First-principles data

Compound & Symmetry & System & Theory & Remark & Result & measured \\
\hline
hexagonal SrHgBi & P6$_{3}$/mmc, No. 194 & - & PBEsol & doubtful: it includes the strain energy of another functional's geometry & formation energy -0.56 eV/atom & - \\
rhombohedral W$_{4}$Nb & R$\bar{3}$m, No. 166 & - & LDA & - & density of states within about 0.2 eV of the Fermi level 0.398 states/eV per atom & - \\
AuOH & Fddd & - & BLYP & - & shear modulus (Hill average) 33.08 GPa; Young's modulus (Hill average) 89.17 GPa & - \\
tetragonal TiSiO$_{4}$ & I$\bar{4}$, No. 82 & - & PBE & - & formation energy -2.85 eV/atom & - \\
tetragonal Mn$_{2}$Ag$_{3}$Ni$_{3}$ & P$\bar{4}$m2, No. 115 & - & PBE & - & volume 14.2 Å³/atom & - \\
SiO2 & P6222 & -2% biaxial strain in the (0001) plane & PBE & - & computed smallest direct gap 5.656 eV & unstrained SiO2 (P42/mnm): optical gap = 8.75 eV (single crystal, 290 K, optical absorption threshold) \\
Au5CuSn6 & P-3m1 & +0.8% biaxial strain in the (0001) plane & PBEsol & - & volume 22.0 Å³/atom & - \\
PtS$_{2}$ & - & 2D form & PBEsol & - & mean distance to the nearest neighbour 2.378 Å; height between the outermost atoms 2.442 Å; lattice constant a 3.534 Å; mean distance from the Pt site to its 6 nearest neighbours 2.378 Å & - \\
Sn3GeO8 & Immm & - & mBJ & - & computed band gap 2.60 eV & - \\
triclinic CsAlSiO$_{4}$ & P1, No. 1 & - & PBEsol & - & density 3.676 g/cm³; mean distance to the nearest neighbour 1.833 Å; lattice constant a 5.413 Å; lattice constant b 9.036 Å; lattice constant c 9.308 Å & - \\
BiFeO3 & P4mm & +1.6% biaxial strain in the (001) plane, other dimensions held & vdW-DF & - & magnetic moment 0.00 μB/atom & BiFeO3 (perovskite): saturation moment per atom = 0.01 μB (in a saturating field, 5 K, weak ferromagnetism of canted antiferromagnet, epitaxial film, SQUID magnetometry) \\
rhombohedral Ta$_{5}$V$_{2}$C$_{6}$Si & R3m, No. 160 & +3% isotropic strain within the (0001) plane & r2SCAN & - & lattice constant a 3.200 Å; lattice constant c 55.94 Å; density 11.12 g/cm³; mean distance to the nearest neighbour 2.222 Å; shortest distance from Si to its first shell of neighbours 2.747 Å; longest distance from Si to its first shell of neighbours 3.200 Å & - \\
monoclinic Al$_{2}$GeSiO$_{7}$ & Cm, No. 8 & - & MACE-MPA-0 (machine-learned potential) & - & lowest optical phonon at the zone centre (negative if imaginary) 43.77 cm⁻¹ & - \\
hexagonal WTiMo2S8 & P-6m2, #187 & - & r2SCAN & - & density of states within about 0.4 eV of the Fermi level 0.133 states/eV per atom & - \\
wurtzite InSb & P63mc & - & LDA & doubtful: it includes the strain energy of another functional's geometry & formation energy -0.07 eV/atom & InSb (zincblende, F-43m): formation enthalpy = -0.158 eV/atom (300 K) \\
monoclinic ordered Hf$_{0.5}$Zr$_{0.5}$SSe & Cm, No. 8 & uniaxial strain ∥ [001]: +0.75% & PBE+D3(BJ) & - & volume 23.1 Å³/atom & - \\
tetragonal ordered Sc$_{0.75}$Al$_{0.25}$N & I4/mmm, No. 139 & under biaxial strain of +1% in the (001) plane, other dimensions fixed & PBEsol & without LO-TO splitting & highest zone-center phonon 597 cm-1 & - \\
SrFe2O3 & Cmmm & - & PBEsol & doubtful & largest spin moment on one atom 2.647 μB & - \\
rhombohedral LiMg$_{2}$Cd$_{3}$O$_{8}$ & R3m, No. 160 & - & PBEsol & - & formation energy -1.13 eV/atom & - \\
Cd3ZnS4 & P-43m & at 1.5 GPa & LDA & doubtful & static dielectric constant 9.3 & - \\
InGaZnO4 & R3m & +2% biaxial strain in the (0001) plane & MACE-MPA-0 (machine-learned potential) & - & energy relative to the unstrained cell 6.912 meV/atom; mean in-plane stress, positive in tension 4.391 GPa & - \\
orthorhombic BaNb$_{5}$VO$_{16}$ & Amm2, No. 38 & - & PBE+U & - & lattice constant a 3.881 Å; lattice constant b 10.55 Å; lattice constant c 15.19 Å & - \\
tetragonal BaAl$_{2}$HfO$_{6}$ & P4/mmm, No. 123 & at 5 GPa & PBE & doubtful & hole mass (harmonic mean over directions) 2.180 m_e & - \\
Mo2ReS3Se3 & - & sheet, -1.5% biaxial strain in its plane & LDA+SOC & doubtful: the average over energy may be far from the value at the Fermi level itself, and can even change the other way & density of states within about 0.2 eV of the Fermi level 0.648 states/eV per atom & - \\
hexagonal Pd$_{6}$Ge$_{2}$Si & P$\bar{6}$, No. 174 & - & PBEsol & - & density of states within about 0.2 eV of the Fermi level 0.206 states/eV per atom & - \\
tetragonal Pb$_{2}$FeSi$_{2}$O$_{7}$ & P$\bar{4}$2$_{1}$m, No. 113 & - & PBE+U & - & magnetic moment 0.00 μB/atom & - \\
ordered AlSe$_{0.5}$S$_{0.5}$ & - & 2D form & HSE06@PBE & doubtful & ionization potential 6.55 eV & - \\
cubic Na$_{3}$PSe$_{4}$ & - & - & HSE06+D3(BJ) & - & computed band gap 1.99 eV & - \\
Hf2Sn2SeS7 & P1 & - & PBEsol & doubtful: the gap is so narrow that the bands may be inverted & electron effective mass 0.51 m_e & - \\
RbO4I & F-43m & at 1.5 GPa & PBE & doubtful & mean distance to the nearest neighbour 2.091 Å & - \\
Se & P3121 & +1.5% biaxial strain in the (0001) plane & PET-OMat-S+D3(BJ) (machine-learned potential) & - & lowest optical phonon at the zone centre (negative if imaginary) 111.8 cm⁻¹ & - \\
rhombohedral Sb$_{2}$S$_{3}$ & R$\bar{3}$m, No. 166 & +0.5% isotropic strain within the (0001) plane & PBE+D3(BJ) & - & energy relative to the unstrained cell 0.392 meV/atom; mean in-plane stress, positive in tension 0.538 GPa & - \\